We ran r2SCAN+rVV10 on ordered Zr0.5Ti0.5S3 in Pm and found that its mean atomic volume is 19.8 Å3/atom. When GeSb3Te6 in R3 is calculated with rev-vdW-DF2, the mean atomic volume is 34.0 Å3/atom. We ran DFT-r2SCAN on CuPd2V in I4/mmm and found that its mean atomic volume is 13.8 Å3/atom. We ran DFT-r2SCAN on InCu2La2 in P4/mbm and found that its mean atomic volume is 24.3 Å3/atom. When it is measured, the volume is 24.39 Å³/atom (diffraction). When SnPbTeSe in R3m is calculated with r2SCAN+rVV10, the mean atomic volume is 30.3 Å3/atom. We ran r2SCAN+rVV10 on ilmenite NaBiO3 in R-3 and found that its mean atomic volume is 14.1 Å3/atom. Measurements on it find a volume of 14.31 Å³/atom (diffraction). We ran DFT-HSE06 on Nb2Sr3O8 in R-3m and found that its mean atomic volume is 15.8 Å3/atom. We ran DFT-r2SCAN on Ga4CuPt in P4/mmm and found that its mean atomic volume is 16.7 Å3/atom. When Cs2GeTe4 in Pnma is calculated with HSE06+D3, the mean atomic volume is 37.1 Å3/atom. We ran optB86b-vdW on Bi4GeTe7 in P-3m1 and found that its mean atomic volume is 33.3 Å3/atom. We ran DFT-HSE06 on K2NiF4-type dibarium stannate and found that its mean atomic volume is 16.3 Å3/atom. Experimentally, it has a volume of 16.17 Å³/atom (diffraction). We ran DFT-HSE06 on Sb3S4Cl in Cc and found that its mean atomic volume is 33.6 Å3/atom. We ran DFT-r2SCAN on Sc3Ir2 in I4/mmm and found that its mean atomic volume is 19.0 Å3/atom. We ran DFT-HSE06 on ordered Mg2.5Zn0.5N2 in Pmmn and found that its mean atomic volume is 12.1 Å3/atom. We ran r2SCAN+rVV10 on LaVO4 (lanthanum orthovanadate) in I41/a and found that its mean atomic volume is 13.3 Å3/atom. Experiment gives LaVO4 (P21/c) a volume of 13.90 Å³/atom (293 K, diffraction). We ran r2SCAN+rVV10 on Au2TeS2 in C2/m and found that its mean atomic volume is 20.7 Å3/atom.